{"formula": "tin hexathiohypodiphosphate", "sg": "Pc, No. 7", "xc": "HSEsol", "lattice parameter along the a axis [Å]": 6.482, "unit-cell edge length b [Å]": 7.498, "c-axis length [Å]": 11.402, "∠(a, c) [deg]": 124.02, "experiment": "a = 6.523 Å (293 K, X-ray powder diffraction, on the paper's own axes)"}
{"formula": "potassium wolframate", "sg": "C2/m, No. 12", "xc": "revPBE+D3", "formation energy per atom [eV atom⁻¹]": -2.18, "experiment": "formation enthalpy = -1510.3 kJ/mol"}
{"formula": "Na3As-type trisodium antimonide", "xc": "rev-vdW-DF2", "lattice parameter along the a axis [Å]": 5.332, "c-axis length [Å]": 9.475, "experiment": "a = 5.36, c = 9.5 Å (α, hexagonal)"}
{"formula": "Pb₂VO₈Se₂Cl", "sg": "P2₁, No. 4", "xc": "r²SCAN", "formation energy per atom [eV atom⁻¹]": -1.47}
{"formula": "antiferroelectric potassium cyanide", "xc": "rVV10", "calculated band-gap energy [eV]": 4.97}
{"formula": "Ir₂Ho", "sg": "Fd3̄m, No. 227", "xc": "RPBE", "volume per atom [Å3/atom]": 18.3, "experiment": "volume = 17.51 Å³/atom (diffraction)"}
{"formula": "Bi₂Mg₂Ca", "sg": "P3̄m1, No. 164", "xc": "HSEsol", "volume per atom [Å3/atom]": 29.4, "experiment": "volume = 29.76 Å³/atom (diffraction)"}
{"formula": "TiCu₂Rb₂S₄", "sg": "P4₂/mcm, No. 132", "xc": "PBEsol", "lattice parameter along the a axis [Å]": 5.523, "c-axis length [Å]": 13.099, "experiment": "a = 5.605, c = 13.154 Å (153 K, X-ray diffraction)"}
{"formula": "cubic ferrosoferric oxide", "xc": "r2SCAN+rVV10", "spin moment of iron [μ_B]": 3.61, "experiment": "ordered moment = 4 μB (powder, for Fe, 298 K, A (tetrahedral) site, room temperature uncertain)"}
{"formula": "layered perovskite SRO214", "sg": "I4/mmm, No. 139", "xc": "BLYP", "C33 [GPa]": 204, "C44 [GPa]": 60.2, "C66 [GPa]": 51.9, "experiment": "C33 = 257.2 GPa (tetragonal layered perovskite, single crystal, 4 K, resonant ultrasound spectroscopy), C44 = 69.5 GPa (tetragonal layered perovskite, single crystal, 4 K, resonant ultrasound spectroscopy), C66 = 65.5 GPa (tetragonal layered perovskite, single crystal, 4 K, resonant ultrasound spectroscopy)"}
{"formula": "phenacite (beryllium orthosilicate)", "xc": "PBEsol", "lattice parameter along the a axis [Å]": 12.489, "c-axis length [Å]": 8.250, "experiment": "a = 12.45, c = 8.23 Å (phenakite)"}
{"formula": "dipotassium chromate", "sg": "Pnma, No. 62", "xc": "AM05", "lattice parameter along the a axis [Å]": 7.699, "unit-cell edge length b [Å]": 5.967, "c-axis length [Å]": 10.520, "experiment": "a = 5.92 Å (oP28, on the paper's own axes)"}
{"formula": "B1 baria", "xc": "LDA", "shear modulus (isotropic average) [GPa]": 39.7, "Young's modulus (isotropic average) [GPa]": 103, "effective isotropic Poisson ratio": 0.300, "C11 [GPa]": 153, "C12 [GPa]": 52.5, "C13 [GPa]": 52.5, "experiment": "shear modulus = 36.7 GPa (rock salt, 280 K, adiabatic, Hill average of single-crystal constants, ultrasonic pulse), Poisson's ratio = 0.256 (rock salt, single crystal, 298 K, Hill average from single-crystal constants, ultrasonic pulse), C11 = 121 GPa (rocksalt), C12 = 48.1 GPa (single crystal, 293 K, ultrasonic)"}
{"formula": "Sc₂ZnS₄", "sg": "Fd3̄m, No. 227", "xc": "rVV10", "lattice parameter along the a axis [Å]": 10.563, "experiment": "a = 10.483 Å (spinel)"}
{"formula": "orthorhombic tritantalum pentanitride", "xc": "BEEF-vdW", "volume per atom [Å3/atom]": 13.0, "experiment": "volume = 12.82 Å³/atom (diffraction)"}
{"formula": "titanium tin carbide MAX phase", "xc": "revPBE", "volume per atom [Å3/atom]": 15.3}